Computed values

Cu2SnAg in P-6m2, no. 187
functional: RPBE
cell volume per atom: 19.2 Å^3/atom

K2LaScTe4 in C2/m, no. 12
functional: MACE-MPA-0+D3(BJ) (machine-learned potential)
remark: without LO-TO splitting
highest optical phonon frequency at Γ: 191 cm^-1

BN in Fmm2, +2.4% uniaxial strain along [100], other dimensions held
functional: GFN1-xTB (tight binding)
average electron effective mass: 0.98 m_e

Mg4ZrN4 in P-43m
functional: PET-OMAD-S (machine-learned potential)
ΔHf: -0.82 eV atom⁻¹

Nb2CrB2 in P4/mbm, no. 127
functional: DFT-PBE
cell parameter a: 5.960 Å
c-axis length: 3.258 Å
expt.: a = 5.925, c = 3.24 Å (powder, experimental cell quoted from ICSD 613529)

ordered Ge0.6Si0.4 in R3m, no. 160
functional: DFT-PBEsol
cell volume per atom: 21.6 Å^3/atom

ZrSnSSe3 in P3m1, no. 156, -2.4% biaxial strain in the (0001) plane
functional: HSE06@PBE
calculated direct gap Eg,dir: 1.661 eV

SnBi2Se2S in Imm2, no. 44, +0.5% uniaxial strain along [010]
functional: PET-OMat-S (machine-learned potential)
total energy per atom referenced to zero strain: 0.266 meV atom⁻¹
uniaxial stress (+ tensile, − compressive): 0.617 GPa

Al3P2As in P3m1, no. 156, +6.75% shear strain between [1-100] and [11-20]
functional: GFN1-xTB (tight binding)
total energy per atom referenced to zero strain: 11.67 meV atom⁻¹
shearing stress: 2.574 GPa

half-Heusler TiNiSi
functional: DFT-HSE06
calculated energy gap: 1.04 eV

Au in Fm-3m
functional: DFT-PBEsol
DOS within ~0.2 eV of EF: 0.284 states/eV per atom
Fermi velocity averaged over the Fermi surface: 13.36 10⁵ m/s
Voigt–Reuss–Hill shear modulus: 23.98 GPa
E_Hill: 68.81 GPa
C11: 193.4 GPa
C12: 166.6 GPa
expt.: shear modulus 27 GPa (polycrystal, pure, annealed), Young's modulus 80 GPa (fcc, 298 K), C11 192.9 GPa (single crystal), C12 157 GPa (single crystal, 298 K, adiabatic)

TiNbSiGe in Pmm2, -1% biaxial strain in the (001) plane
functional: DFT-r2SCAN
cell volume per atom: 15.6 Å^3/atom

InHF2 in P4/mmm, no. 123, -1.6% biaxial strain in the (001) plane
functional: PBEsol+D3(BJ)
mh* (harmonic average over directions): 0.554 m_e
total energy per atom referenced to zero strain: 7.779 meV atom⁻¹
half-trace of the in-plane stress tensor (compression negative): -4.579 GPa

CrN in P-6m2, no. 187
functional: DFT (LDA)
cell volume per atom: 7.6 Å^3/atom
expt.: CrN (Fm-3m): volume 8.92 Å³/atom (diffraction)

La2O3 in P6/mmm, started as P-62m
functional: DFT-PBE
static dielectric constant κ: 22.7
expt.: La2O3 (P-3m1): static permittivity 30 (approximate)

HfTiCN in P4/mmm
functional: PET-OMAD-S (machine-learned potential)
cell volume per atom: 10.7 Å^3/atom